LuTaO4 [P2/c], +1.5% biaxial strain in the (001) plane by PBE → unit cell dimension a 5.081 angstrom, lattice constant b 5.841 angstrom, unit cell dimension c 5.188 angstrom, mass per unit volume 9.068 g/cm3, avg. NN distance rNN 1.988 angstrom, shortest Lu–X distance (X in the first shell) 2.195 angstrom [experiment: LuTaO4 (M'-type fergusonite, P2/a, P2/c): a = 5.237, b = 5.424, c = 5.058 Å (ceramic, P2/a setting, powder XRD, on the paper's own axes); unstrained LuTaO4 (phase not stated): density 9.75 g/cm³]
CdSO4 [Cmcm] by SevenNet-0 (machine-learned potential) → average volume per atom 12.8 Å^3/atom [experiment: CdSO4 (Pmn21): volume 12.12 Å³/atom (diffraction)]
KYCu10 [P6/mmm] by PET-OMAD-S (machine-learned potential) → bulk modulus B 98 GPa
ordered PdSi0.25Ge0.75 [Pm] by MACE-MPA-0 (machine-learned potential) (remark: without LO-TO splitting) → highest-frequency Γ mode without LO–TO splitting 290 cm^-1